| Crystal | Symmetry | Case | Method | Result | measured |
|---|---|---|---|---|---|
| orthorhombic TaCaO₂N | Pmc2₁ | - | GGA-PBE | ρ 7.07 g cm⁻³; energy relative to the most stable decomposition products 12 meV/atom; energy of cohesion 6.71 eV/atom | - |
| monoclinic V₂SrO₆ | C2/m | - | r2SCAN+rVV10 | formation energy per atom -2.8 eV/atom | - |
| FeB2O3F2 | Cm | - | r2SCAN+U | computed electronic band gap 3.4 eV | - |
| orthorhombic VNbP | Pnma | - | r²SCAN | bulk elastic modulus 227 GPa | - |
| NaMnSb | Pnma | - | r2SCAN+rVV10 | computed smallest direct band-gap energy E_g,dir 1.37 eV | - |
| orthorhombic Fe₂ClF₅ | Imm2 | - | r2SCAN+U | formation energy per atom -2.3 eV/atom | - |
| cubic Hg₃SrF₈ | Pm3̄m | - | PBE0 | computed smallest direct band-gap energy E_g,dir 4.41 eV; ρ 7.86 g cm⁻³; energy relative to the most stable decomposition products 6 meV/atom | - |
| tetragonal AgMg₂ | I4/mmm | - | r²SCAN | magnetic moment 0.0 Bohr magnetons per atom | - |
| orthorhombic RbTe | Pbam | - | r²SCAN | formation energy per atom -1.0 eV/atom | - |
| orthorhombic TcEuH₈ | Amm2 | - | r²SCAN | magnetic moment 0.1 Bohr magnetons per atom | - |
| orthorhombic ZrOS | Pmmn | - | GGA-PBE | computed smallest direct band-gap energy E_g,dir 2.19 eV | - |
| cubic HgCsI₃ | P4₃32 | - | GGA-PBE | magnetic moment 0.0 Bohr magnetons per atom | - |
| La3NiO6 | P2/m | - | r2SCAN+U | ρ 6.37 g cm⁻³; energy relative to the most stable decomposition products 64 meV/atom | - |
| monoclinic BeCN₂ | Cm | - | r2SCAN+rVV10, at 300 K with vibrations | V(300 K) from r2SCAN with phonon contributions 9.14 Å³/atom | - |
| antiperovskite Sr₃SbN | Pm3̄m | - | r2SCAN+rVV10 | ρ 4.81 g cm⁻³; energy relative to the most stable decomposition products -105 meV/atom; energy of cohesion 3.85 eV/atom | - |
| cubic RhAsS | P2₁3 | - | an optimally tuned hybrid with spin-orbit coupling | computed electronic band gap 1.5 eV | RhAsS (phase not stated): band gap = 1.2 eV |
| KSrCoF6 | P-1 | - | r2SCAN+U | formation energy per atom -3.1 eV/atom | - |
| tetragonal Fe₂CuO₂Cl₄ | P4₂/m | - | r2SCAN+rVV10 | formation energy per atom -1.2 eV/atom | - |
| cubic SiC₂N₄ | Pn3̄m | - | r²SCAN | formation energy per atom -0.2 eV/atom | - |
| SrF2 | P4/nmm | - | HSE | computed electronic band gap 8.7 eV | - |
| KAuS | P-6m2 | - | HSEsol | cell volume per atom 24 Å³/atom | KAuS (Cmcm): volume = 26.89 Å³/atom (diffraction) |
| cubic Ti₃Sb | - | double counting: fixed, kelvin: 600 | PBEsol+DMFT at 600 K with a fixed double counting | magnetic-ion character at the poorer band edge in DMFT, set to 0 if gapless or if a wide band determines the gap 0.0 % | - |
| cubic SnCo₂Y | Fm3̄m | - | r²SCAN | magnetic moment 0.0 Bohr magnetons per atom | - |
| monoclinic CuLiRb₄O₄ | C2/m | - | HSE | computed electronic band gap 2.5 eV | - |